DFT results

GaS [R-3m, No. 166] by r2SCAN and r2SCAN+rVV10 -> ε(0) 8.1 [measured: GaS (P63/mmc): static permittivity 8.63 (average over crystal directions)]
Gd2Zn(SO4)2(TeO3)2 [P-1] by r2SCAN and HSE06 -> ε(0) 9.2
LiMnAs [P4/nmm, No. 129] by r2SCAN and HSE06 -> ε(0) 11.1
LiLa2HO3 [Immm, No. 71] by DFT-r2SCAN -> ε(0) 32.8
TlYTe2 [R-3m, No. 166] by r2SCAN and r2SCAN+rVV10 -> ε(0) 19.7
YAgS2 [P3m1, No. 156] by DFT-r2SCAN -> ε(0) 13.4
Sr3LaP3 [P213, No. 198] by r2SCAN and r2SCAN+rVV10 -> ε(0) 23.1
TlGdSe2 [R-3m, No. 166] by r2SCAN+rVV10 and PBEsol -> ε(0) 21.9
Tl3SbS4 [P-1, No. 2] by r2SCAN and r2SCAN+rVV10 -> ε(0) 22.5
Ba3AlS4Cl [Pnma, No. 62] by r2SCAN and r2SCAN+rVV10 -> ε(0) 12.1
BaTeS3 [Pnma, No. 62] by r2SCAN and r2SCAN+rVV10 -> ε(0) 13.2
brizziite (NaSbO3) by DFT-r2SCAN -> ε(0) 7.4
Sr4O(SeO3)Se2 [Pm, No. 6] by DFT-r2SCAN -> ε(0) 12.8
half-Heusler VRuSb by DFT-r2SCAN -> ε(0) 48.6
Tb2S3 [Pnma, No. 62] by DFT-r2SCAN -> ε(0) 18.6
Er2CdS4 [Fd-3m] by DFT-r2SCAN -> ε(0) 13.1
Sr2MoO5 [P1] by DFT-r2SCAN -> ε(0) 9.4
BaY2Te4 [Pnma, No. 62] by r2SCAN and r2SCAN+rVV10 -> ε(0) 14.9
luzonite-type In0.25Ga0.75P [P-43m, No. 215] by DFT-r2SCAN -> ε(0) 11.9
BaSn4(PO4)6 [R-3, No. 148] by DFT-r2SCAN -> ε(0) 7.1
TlGeI3 [Pnma, No. 62] by r2SCAN and r2SCAN+rVV10 -> ε(0) 43.8
PbFe3(P2O7)2 [P21/c, No. 14] by r2SCAN+U and HSE06 -> ε(0) 12.2
TbAgTe2 [P-421m, No. 113] by r2SCAN and r2SCAN+rVV10 -> ε(0) 17.8
BaIn(BF4)F2 [P1, No. 1] by DFT-r2SCAN -> ε(0) 8.7
Mn2GaCrO6 [P1] by r2SCAN+U and HSE06 -> ε(0) 13.1
FeCrV2O8 [C2/m, No. 12] by r2SCAN+U and HSE06 -> ε(0) 12.3
Ba2Nb2O7 [Cmc21, No. 36] by DFT-r2SCAN -> ε(0) 82.4
ordered Mg0.5Zn0.5Te [Pmn21, No. 31] by r2SCAN and r2SCAN+rVV10 -> ε(0) 8.7
β-Li3TaO4 [C2/c, No. 15] by DFT-r2SCAN -> ε(0) 17.3
CoNSe [C2/m, No. 12] by r2SCAN+U+rVV10 and HSE06 -> ε(0) 7.2
ZnGa2O4 [Imma, No. 74] by DFT-r2SCAN -> ε(0) 11.4 [measured: ZnGa2O4 (Fd-3m): static permittivity 10.5 (microwave Hakki-Coleman resonator)]
MgCo2(PO4)2 [P21/c, No. 14] by r2SCAN+U and HSE06 -> ε(0) 5.9